Compound & Space group & Case & measured & Method & Remark & Result \\
\hline
Ni & Fm-3m & -1.5% uniaxial strain along [111] & unstrained Ni (Fm-3m): ordered moment = 0.6 μB (for Ni, reduced to saturation at 0 K) & DFT-LDA & - & density of states within about 0.2 eV of the Fermi level 1.743 states/eV per atom; mean Fermi velocity 2.734 10⁵ m/s; spin polarisation near the Fermi level -78.70 %; largest spin moment on one atom 0.599 μB \\
TiCo4Ge3 & I4/mmm, #139 & (001) plane strained biaxially by +2.4% & - & r2SCAN meta-GGA & - & density of states within about 0.2 eV of the Fermi level 0.220 states/eV per atom; spin polarisation near the Fermi level 69.40 %; largest spin moment on one atom 1.074 μB \\
Ni2RuAl4 & R3m, #160 & - & - & HISS & doubtful: the average over energy may be far from the value at the Fermi level itself, and can even change the other way & density of states within about 0.2 eV of the Fermi level 0.334 states/eV per atom \\
Pd5AuBi4 & Immm, #71 & constrained to the Pd5AuSn4 lattice & - & r2SCAN meta-GGA & - & density of states within about 0.2 eV of the Fermi level 0.419 states/eV per atom \\
TaRhCoPt & Pmmm, #47 & [001] axis strained by +1%, remaining dimensions unchanged & - & PBEsol+SOC & - & density of states within about 0.2 eV of the Fermi level 0.533 states/eV per atom; largest spin moment on one atom 0.699 μB; largest orbital moment on one atom, in size 0.019 μB \\
CrFe5Tl2 & I4/mmm, #139 & - & - & rVV10 & - & density of states within about 0.2 eV of the Fermi level 0.878 states/eV per atom; spin polarisation near the Fermi level 3.63 %; largest spin moment on one atom 2.343 μB \\
Ta2Zn3Al3 & Pmmm, #47 & - & - & revTPSS & - & density of states within about 0.2 eV of the Fermi level 0.328 states/eV per atom \\
InMoIr2 & P4/mmm & on the lattice of MgMoIr2 & - & optB88-vdW & - & density of states within about 0.2 eV of the Fermi level 0.453 states/eV per atom; mean Fermi velocity 6.318 10⁵ m/s \\
Al & Fm-3m & - & shear modulus = 24.5 GPa (annealed), Young's modulus = 69 GPa (293 K), C11 = 106.43 GPa (fcc, single crystal, 300 K, adiabatic), C12 = 61 GPa (fcc, single crystal, 298 K) & DFT (PBEsol) & - & density of states within about 0.2 eV of the Fermi level 0.408 states/eV per atom; mean Fermi velocity 14.30 10⁵ m/s; shear modulus (Hill average) 30.54 GPa; Young's modulus (Hill average) 81.59 GPa; elastic constant C11 117.5 GPa; elastic constant C12 65.52 GPa \\
Co3NiCu2 & Amm2, #38 & - & - & DFT (PBEsol) & - & density of states within about 0.2 eV of the Fermi level 1.151 states/eV per atom; spin polarisation near the Fermi level -70.19 %; largest spin moment on one atom 1.697 μB \\
FeIr2Ge & Fm-3m, #225 & - & - & DFT (PBEsol) & doubtful & density of states within about 0.2 eV of the Fermi level 1.397 states/eV per atom \\
KZrS2 & R-3m, #166 & - & - & DFT-LDA & - & density of states within about 0.2 eV of the Fermi level 0.409 states/eV per atom; mean Fermi velocity 5.114 10⁵ m/s; shear modulus (Hill average) 42.26 GPa; Young's modulus (Hill average) 105.1 GPa; elastic constant C11 130.2 GPa; elastic constant C12 33.72 GPa \\
Ca2Au2Ga3Al & Cm, #8 & at 8 GPa & - & SCAN & - & density of states within about 0.2 eV of the Fermi level 0.270 states/eV per atom \\
GaAlNBi & Pmn21, #31 & (010) plane strained biaxially by +1.2% & - & HSE06+D3(BJ) & - & density of states within about 0.2 eV of the Fermi level 0.259 states/eV per atom \\
BaZrPd2Sb2 & P-3m1 & - & - & SCAN & - & density of states within about 0.2 eV of the Fermi level 0.447 states/eV per atom \\
LaTa2Ge2 & I4/mmm & - & - & rMS-RPBEl & - & density of states within about 0.2 eV of the Fermi level 0.323 states/eV per atom \\